Calculated properties

trigonal SbB2N3 [#156]
functional: DFT (LDA)
remark: doubtful: it includes the strain energy of another functional's geometry
heat of formation: -0.13 eV atom⁻¹

beta-silicon tetrabromide, +0.5% (100) biaxial strain
functional: r2SCAN+D3(BJ)
average electron effective mass: 0.73 mₑ

TaRu [P4/mmm]
functional: DFT-PBE
lowest q = 0 optical phonon frequency ν_opt (minus sign if imaginary): 139.4 1/cm

tetragonal rubidium tin lead iodide Rb2SnPbI6 [#123]
functional: DFT-PBE
hole effective mass (harmonic mean over directions): 0.066 mₑ

rhombohedral cadmium germanium arsenide [#160], P = 12 GPa
functional: PBE+D3(BJ)
density of states within about 0.2 eV of the Fermi energy: 0.271 states/eV per atom
Fermi velocity averaged over the Fermi surface: 4.712 10⁵ m/s

orthorhombic tantalum niobium nitride TaNb5N6 [#44], -3% uniaxial deformation along [001]
functional: DFT-PBEsol
calculated energy band gap: 0.00 eV

rhombohedral ordered BiSbSe1.5Te1.5 [#160]
functional: PBE+D3(BJ)
lattice parameter along the a axis: 4.206 angstrom
c-axis lattice parameter: 58.29 angstrom
calculated density: 7.147 g/cm³
mean nearest-neighbor separation: 2.982 angstrom
minimum first-shell coordination distance d_min of Bi: 2.885 angstrom
d_max from Bi to its first coordination shell: 3.059 angstrom

Cu [Fm-3m]
functional: DFT (LDA)
bulk modulus B0: 186 GPa
expt.: bulk modulus 140 GPa (fcc)

tetragonal barium titanium tin oxide Ba2TiSnO6 [#99], +3% uniaxial deformation along [110]
functional: GLLB-SC
calculated energy band gap: 4.49 eV

BaCdOTe [Cmcm]
functional: rev-vdW-DF2
calculated density: 6.335 g/cm³
mean nearest-neighbor separation: 2.535 angstrom
lattice parameter along the a axis: 4.380 angstrom
unit-cell edge length b: 14.63 angstrom
c-axis lattice parameter: 6.433 angstrom
⟨dNN⟩ (Ba site, 4-fold coordination): 2.992 angstrom

cubic nickel ferrite [#227], P = 5 GPa
functional: SevenNet-l3i5 (machine-learned potential)
mean atomic volume: 10.3 Å3/atom

KTaO3 [Pm-3m], started as R3c
functional: DFT-r2SCAN
ΔE relative to Pnma: -285.2 meV per atom

zinc oxide, +1.2% uniaxial deformation along [0001]
functional: DFT-PBE
calculated lowest direct band-gap energy E_dir: 0.689 eV
expt.: unstrained ZnO (hexagonal, P63mc): band gap 3.3 eV

AgCu2Ge [Pm], -1.5% uniaxial strain along [010]
functional: DFT-r2SCAN
remark: doubtful
energy difference ΔE with respect to the unstrained lattice: 0.706 meV per atom

NiAs-type chromium monotelluride [#194]
functional: SevenNet-l3i5 (machine-learned potential)
mean atomic volume: 23.3 Å3/atom
expt.: volume 21.31 Å³/atom (diffraction)

tetragonal Mn-Au compound MnAu2 [#139], P = 10 GPa
functional: DFT-PBE
relative volume change: -6.351 %

monoclinic ordered Ga0.5Al0.5N [#8]
functional: PBEsol+D3(BJ)
remark: doubtful: it includes the strain energy of another functional's geometry
heat of formation: -1.04 eV atom⁻¹

rhombohedral Mg2TiSiO6 [#146]
functional: rigid-ion Morse (force field)
bulk modulus B0: 177 GPa

matlockite (PbFCl), -3% (001) biaxial strain
functional: GLLB-SC
hole effective mass (harmonic mean over directions): 0.972 mₑ

orthorhombic barium calcium hafnium oxide Ba2CaHf3O9 [#38]
functional: DFT-PBE
average electron effective mass: 0.60 mₑ

monoclinic scandium disilicate [#11]
functional: DFT-PBEsol
heat of formation: -3.18 eV atom⁻¹

cubic germanium monosulfide [#225]
functional: LAK
mean atomic volume: 21.1 Å3/atom
expt.: GeS (Pnma): volume 20.48 Å³/atom (diffraction)

TaB [Fm-3m]
functional: rev-vdW-DF2
density of states within about 0.2 eV of the Fermi energy: 0.185 states/eV per atom
Fermi velocity averaged over the Fermi surface: 6.208 10⁵ m/s

tetragonal GaAl6BN8 [#111]
functional: mBJ
remark: doubtful
hole effective mass (harmonic mean over directions): 1.293 mₑ